DFT results

compound  space group  system  experiment  theory  remark  result
Ca3Ir2Ge4  C2/m, No. 12  (010) face, thickness t = 4.3 Å  -  DFT-r2SCAN  -  average nearest-neighbor distance ⟨dNN⟩ 2.569 Å; film thickness measured between the outermost atomic centers 3.066 Å; separation of the closest pair of atoms 2.344 Å
NbMo2  Fd-3m  -  -  DFT-PBEsol  -  E_form 0.11 eV atom⁻¹
V5Cr  P6_3/mmc, No. 194  (10-10) face, thickness t = 12.8 Å  -  DFT-HSE06  -  electronic density of states near the Fermi level (within about 0.2 eV) 0.487 states/eV per atom
KNaGe2As2  P3m1, No. 156  -  -  LAK  -  mh* (harmonic average over directions) 0.335 m0
In3Ga3N5As  Cm, No. 8  -  -  HSE12s  -  electronic density of states near the Fermi level (within about 0.4 eV) 0.055 states/eV per atom
uranium oxytelluride  P4/nmm, No. 129  N at the O position, 1/8 substitution  -  rVV10+U  -  electronic density of states near the Fermi level (within about 0.4 eV) 0.235 states/eV per atom; spin polarization near EF -2.02 %; net spin magnetic moment per cell 16.2 μ_B; maximum site-projected spin moment 1.708 μ_B
Sn3S5Se  Cm  -  -  HSE06+D3  -  mass density 4.578 g cm⁻³; average nearest-neighbor distance ⟨dNN⟩ 2.568 Å; unit-cell edge length a 13.86 Å; cell parameter along the b axis 3.677 Å; lattice parameter c 8.853 Å; lattice parameter β (conventional cell) 106.7 degrees
KZnP  P6_3/mmc, No. 194  (11-20) face, thickness t = 4.0 Å  -  rVV10  -  conduction band minimum below the vacuum level 2.08 eV
Sr2ScO3F  P4/nmm  (100) surface, 6.0 Å film  -  r²SCAN+D3(BJ)-ATM  -  conduction band minimum below the vacuum level 1.13 eV
Au5Cu2InSn8  P-1, No. 2  Zn at the Cu position, 1/4 substitution  -  SG4  -  electronic density of states near the Fermi level (within about 0.4 eV) 0.386 states/eV per atom
Ga3Al3P4As2  P3m1  neutral As-on-Al antisite (site 1 of 3), 48-atom cell, from the pure elements  -  TM  doubtful: it includes the strain energy of another functional's geometry  formation energy E_f 2.39 eV
Bi3SbS2Se4  Pm  -  -  r²SCAN+D3(BJ)  -  mean nearest-neighbour (NN) distance of bismuth for a coordination number of 6 2.904 Å; mean nearest-neighbour (NN) distance of antimony for a coordination number of 6 2.873 Å
Pt3Ni5  C2/m, No. 12  Au at the Ni position (next to 9 Ni and 3 Pt), 1/15 substitution  -  r²SCAN+rVV10  doubtful: it includes the strain energy of another functional's geometry  substitutional energy 0.31 eV
SrI4  P-1  neutral Sr vacancy, 30-atom cell, Sr-rich  -  DFT-r2SCAN  doubtful: it includes the strain energy of another functional's geometry  formation energy E_f 7.21 eV
In3Ga3WO12  R3, No. 146  neutral Ga-on-In antisite defect, 38-site supercell  -  DFT-PBEsol  -  calculated largest Eg near the Fermi energy 2.121 eV; calculated HOMO-LUMO energy gap ΔEHL 2.121 eV
IrNi3Cu2  P-3m1  -  -  DFT-r2SCAN  -  electronic density of states near the Fermi level (within about 0.4 eV) 0.990 states/eV per atom; spin polarization near EF -43.90 %
Pd4Se2Te5S  P1, No. 1  -  -  MS-PBEl  -  electronic density of states near the Fermi level (within about 0.4 eV) 0.589 states/eV per atom
PtAgCuAl9  P4mm, No. 99  -  -  HSE03  -  electronic density of states near the Fermi level (within about 0.4 eV) 0.268 states/eV per atom
Cu6BiAsS8  F-43m, No. 216  -  -  DFT (LDA)  doubtful: it includes the strain energy of another functional's geometry  ΔH_mix relative to Cu3AsS4 (P-43m) and Cu3BiS4 (P-43m) 12.18 meV/atom
Hf2PSe  R3m, No. 160  -  -  r²SCAN+rVV10  -  calculated band gap 0.00 eV
ZrSHBr  R3m, No. 160  2D form, 1 monolayer  -  r²SCAN+D3(BJ)  -  thickness between the outermost atoms 3.526 Å; unit-cell edge length a 3.553 Å
tetragonal silver thiogallate  -  Y at the Ag position, 1/16 substitution  -  DFT (LDA)  doubtful: it includes the strain energy of another functional's geometry  substitutional energy -0.82 eV
Ba6PN2  C2/m  (010) surface, 8.2 Å film  -  DFT-PBEsol  -  surface energy per unit area 0.26 J/m²
Y9CuPd23Au3  Cm, No. 8  -  -  rev-vdW-DF2  -  electronic density of states near the Fermi level (within about 0.4 eV) 0.474 states/eV per atom
YBiO2I2  -  Te at the I position (next to 1 Bi, 4 I, 4 O and 4 Y) in a sheet, 1/8 substitution  -  DFT (LDA)  doubtful: it includes the strain energy of another functional's geometry  substitutional energy 2.41 eV
silver aluminium selenide  P3m1, No. 156  -  AgAlSe2 (I-42d): band gap 2.55 eV  HSEsol  doubtful: the cells may differ in a second way, such as a distortion that only some of them made, so their differences needn't come from the stated change  calculated band gap 1.76 eV
SrOs2O6  P-31m  -  -  r²SCAN+D3(BJ)-ATM  -  mean atomic volume 13.8 Å3/atom
CaLaS2  P4/mmm, No. 123  (110) face, thickness t = 17.2 Å  -  DFT-PBEsol  -  E_vac − EF 2.20 eV
InGa3P4  Pm-3m, No. 221  -  -  DFT-PBEsol  -  calculated band gap 0.00 eV
AgCN4H4  P-1, No. 2  Cd at the Ag position, 1/4 substitution  -  rVV10  doubtful: the cell isn't fully relaxed  substitutional energy 0.30 eV
Cs3RbS2  P-4m2, No. 115  -  -  r²SCAN+D3(BJ)  -  calculated largest Eg near the Fermi energy 2.281 eV; calculated HOMO-LUMO energy gap ΔEHL 2.281 eV
Al6PAs5  C2, No. 5  (100) face, thickness t = 17.9 Å  -  DFT (LDA)  doubtful: it includes the strain energy of another functional's geometry  surface energy per unit area 0.91 J/m²